Simulation summary

1. tetragonal Li2FCl [P4/mmm, No. 123]: PET-MAD-S 1.6 (machine-learned potential) atomic volume 12.9 A^3/atom
2. trigonal ordered In0.75Ga0.25Se0.75S0.25 [P3m1, No. 156], +0.75% (0001) biaxial strain: HSE06@PBE calculated Eg (direct) 0.956 eV
3. B2 RuTi [Pm-3m]: DFT-PBEsol density 8.766 g/cm^3, nearest-neighbor distance averaged over all atoms 2.636 Å, lattice parameter along the a axis 3.044 Å, mean distance d_avg of the 8 nearest atoms from the Ti site 2.636 Å; vs experiment: a = 3.06 Å
4. orthorhombic CsAsCl4 [Cmmm, No. 65]: DFT (LDA) (remark: doubtful) electron band mass 0.73 m₀
5. Ta2GaC MAX phase, +1% [0001] uniaxial strain, lateral dimensions fixed: DFT-PBE nearest-neighbor distance averaged over all atoms 2.352 Å, smallest first-neighbour distance of carbon 2.187 Å, d_max from C to its first coordination shell 2.187 Å
6. TaNb3AsP3 [Cm], +2% biaxial strain in the (001) plane: CHGNet 0.3.0 (machine-learned potential) atomic volume 16.7 A^3/atom
7. tetragonal LiLaP2O7 [I-4m2, No. 119]: revPBE (remark: doubtful) density of states N(E) averaged over approximately EF ± 0.4 eV 0.049 states/eV per atom
8. orthorhombic LaMn4Cu [Amm2, No. 38]: DFT-PBE lattice parameter along the a axis 3.978 Å, b-axis length 16.24 Å, lattice parameter c 9.447 Å
9. tetragonal PbTi2ZrO6 [I-42m, No. 121]: MACE-MPA-0 (machine-learned potential) lowest ω_opt(Γ) (< 0 if imaginary) -193.8 1/cm
10. monoclinic Ir2PtNiSi4 [Pm, No. 6]: PET-OMat-S (machine-learned potential) formation enthalpy -0.66 eV per atom
11. Sr2PdAu3Ge4 [Ibam], Ibam order with 25% unlike pairs: DFT-r2SCAN density 9.183 g/cm^3, nearest-neighbor distance averaged over all atoms 2.728 Å, lattice parameter along the a axis 10.28 Å, b-axis length 12.77 Å, lattice parameter c 6.404 Å
12. monoclinic ScCu2InO4 [C2/m, No. 12], ε_biax = +3.6% in the (100) plane, all other strains zero: DFT-PBEsol nearest-neighbor distance averaged over all atoms 1.929 Å, smallest first-neighbour distance of oxygen 1.837 Å, d_max from O to its first coordination shell 1.845 Å
13. hexagonal LaAl3C3 [P63/mmc, No. 194]: DFT-PBEsol density 4.563 g/cm^3, nearest-neighbor distance averaged over all atoms 2.132 Å, lattice parameter along the a axis 3.473 Å, lattice parameter c 17.83 Å, mean distance d_avg of the 6 nearest atoms from the La site 2.683 Å
14. monoclinic Hf2Ta3WC6 [C2, No. 5]: DFT-PBE formation enthalpy -0.66 eV per atom
15. HgZnSe2 [P3m1]: PET-OMat-S (machine-learned potential) lowest ω_opt(Γ) (< 0 if imaginary) 33.04 1/cm
16. orthorhombic NbMo3S8 [Imm2, No. 44], -2.4% [100] uniaxial strain: PBE+D3(BJ) d_max from Nb to its first coordination shell 2.448 Å, average transverse strain 0.411 %
17. trigonal Ga2BAs3 [P3m1, No. 156], -1% (0001) biaxial strain: DFT-HSE06 calculated bandgap 0.65 eV
18. tetragonal RhHgPb4 [I422, No. 97]: DFT-PBE atomic volume 26.1 A^3/atom
19. monoclinic ordered Sc0.5In0.25Al0.25N [P2/m, No. 10]: SevenNet-l3i5 (machine-learned potential) formation enthalpy -1.10 eV per atom
20. BiInSe3, sheet: DFT (LDA) work function Φ 6.03 eV
21. tetragonal ordered Ba0.5Sr0.5Hf0.5Ti0.5O3 [P4/nmm, No. 129]: DFT-r2SCAN (remark: doubtful) electron band mass 0.73 m₀
22. Sr2Co3O5 [C2/m]: PBE+U formation enthalpy -1.94 eV per atom
23. cubic NiCo2Se4 [Fd-3m, No. 227], ε_biax = -3% in the (001) plane, all other strains zero: DFT-PBEsol density of states N(E) averaged over approximately EF ± 0.4 eV 0.436 states/eV per atom, strain-induced change in total energy 28.06 meV per atom, ⟨σ∥⟩ (tension positive) -9.814 GPa
24. Hf2S3Se [P3m1]: MACE-MPA-0+D3(BJ) (machine-learned potential) single-crystal elastic constant C44 8.60 GPa, νH 0.242